Al3InP4 [P-43m] by revPBE (remark: doubtful: it includes the strain energy of another functional's geometry) → excess enthalpy over a mechanical mixture of F-43m InP and F-43m AlP 13.67 meV/atom
rock-salt RbBr [Fm-3m], (001) surface, 6.8 Å film by HSE06 → electron affinity χ 1.3 eV
Al4Cu(001) [C2/m, #12], d_slab = 5.9 Å by PBE+D3 (remark: doubtful: it includes the strain energy of another functional's geometry) → surface formation energy 1.4 J/m²
InZnSiN3 [Cc] by revPBE → hole effective mass (harmonic mean over directions) 0.826 mₑ
Li2Zn2PAs [R3m], (11-20) surface, 4.1 Å film by GGA-PBE → electron affinity χ 2.6 eV
SnPbSe2(100) [P4/nmm, #129], d_slab = 6.5 Å by GGA-PBE → mean nearest-neighbor separation 2.738 Å, extent of the slab's atomic coordinates along the surface normal 4.244 Å, shortest interatomic contact 2.567 Å
Sc5InN6 [Cmmm], O substituting for N (site 3 of 4), 1 in 12 by GGA-PBEsol (remark: doubtful) → substitution energy -2.9 eV
ordered AlP0.75As0.25 [Amm2, #38], substitutional Sn impurity at the P site (site 2 of 2), 1 of 18 replaced by GGA-PBEsol (remark: doubtful: the moment doesn't fit the electron count, so bands are partly filled on this k-mesh) → cell spin magnetic moment 0.500 μB, highest spin magnetic moment among all atomic sites 0.055 μB
demicheleite-(I) (BiSI) [Pnma, #62], (010) surface, d_slab = 4.2 Å by r²SCAN → calculated energy band gap 2.6 eV [measured: bulk BiSI (Pnma): band gap = 1.63 eV (band-edge photoluminescence peak at room temperature)]
PbBr2 [Cmce, #64], 2D form, 2L by LAK → calculated energy band gap 3.2 eV [measured: bulk PbBr2 (Pnma): band gap = 4.1 eV (8 K, two-photon excitation spectroscopy)]
Al2InSrSb [P3m1, #156] by MACE-MPA-0 (machine-learned potential) → cell volume per atom 29 Å3/atom
SnZnPt6 [P4/mmm, #123] by GGA-PBEsol → average DOS within approximately ±0.4 eV of the Fermi level 0.649 states/eV per atom
V [Im-3m, #229] by GGA-PBE → cell volume per atom 13 Å3/atom [measured: volume = 13.88 Å³/atom (diffraction)]
ordered Hf0.5Zr0.5O2(010) [Pc, #7], d_slab = 15.7 Å by GGA-PBE (remark: doubtful: it includes the strain energy of another functional's geometry) → surface formation energy 1.2 J/m²
CdCaCl4 [C2/m, #12], 2D form, 2L by r2SCAN+D3(BJ) → valence band maximum below the vacuum level 8.4 eV
TiNbO4(100) [Cmmm, #65], d_slab = 13.4 Å by GGA-PBEsol → work function Φ 4.8 eV
CsCl-type SiCo(110), d_slab = 5.9 Å by GGA-PBEsol → average DOS within approximately ±0.2 eV of the Fermi level 0.662 states/eV per atom, highest spin magnetic moment among all atomic sites 0.222 μB
Cd3GeS4 [R3m, #160], substitutional Ga impurity at the Ge site, 1 of 4 replaced by GGA-PBEsol → average DOS within approximately ±0.4 eV of the Fermi level 0.102 states/eV per atom
Sc2LuN3(10-10) [P-3m1, #164], d_slab = 5.6 Å by GGA-PBE (remark: doubtful: it includes the strain energy of another functional's geometry) → surface formation energy 3.2 J/m²
Ga2Co5FeTi4 [Amm2, #38] by SevenNet-0 (machine-learned potential) → vt (polycrystal) 2.449 km s⁻¹, Debye temperature ΘD from the average sound velocity 350.3 K
BP [Imm2, #44], with -1.2% equibiaxial strain applied parallel to (110) by HSEsol → calculated largest energy gap near the Fermi level 1.758 eV, calculated energy of the lowest unoccupied state relative to the highest occupied state 1.758 eV [measured: unstrained BP (adamantine, F-43m): band gap = 2.0 eV (300 K)]
ordered SrHf0.5Ti0.5O3(100) [I4/m, #87], d_slab = 11.2 Å by GGA-PBEsol → valence band maximum below the vacuum level 6.2 eV
ZrPbSe2S [Cm, #8] by rev-vdW-DF2 → cell volume per atom 27 Å3/atom
InSn2 [P21], (001) surface, 9.0 Å film by GGA-PBE → mean nearest-neighbor separation 2.974 Å, extent of the slab's atomic coordinates along the surface normal 7.651 Å, shortest interatomic contact 2.950 Å
β1-ZnPd(101), d_slab = 4.4 Å by LDA (remark: doubtful: it includes the strain energy of another functional's geometry) → surface formation energy 1.6 J/m²
MoNiP2 [P6_3/mmc, #194] by GGA-PBE → average DOS within approximately ±0.2 eV of the Fermi level 0.281 states/eV per atom
YS, (001) slab, thickness ~11 Å, Sc replacing the outermost Y atoms by GGA-PBEsol → work function Φ 3.0 eV
Ge2SbGaTe5 [P3m1, #156], neutral Ge monovacancy (site 2 of 2), 36 atoms per supercell by optB88-vdW → average DOS within approximately ±0.4 eV of the Fermi level 0.368 states/eV per atom
HfZrTiSiO8 [I-4m2] by GGA-PBE → vt (polycrystal) 3.643 km s⁻¹, Debye temperature ΘD from the average sound velocity 535.0 K
AlOCl [Pmmn, #59], 2D form, 2L by PET-OMat-S+D3(BJ) (machine-learned potential) → energy of cleavage 0.2 J/m²
NbSSe, Bi substituting for Nb in a sheet, 14.3% Bi by GGA-PBE → average DOS within approximately ±0.4 eV of the Fermi level 0.472 states/eV per atom
Pt3SSe5 [P3m1, #156], substitutional In impurity at the Pt site (site 2 of 3), 1 of 12 replaced by MACE-MPA-0 (machine-learned potential) (remark: doubtful: it includes the strain energy of another functional's geometry) → substitution energy 0.0 eV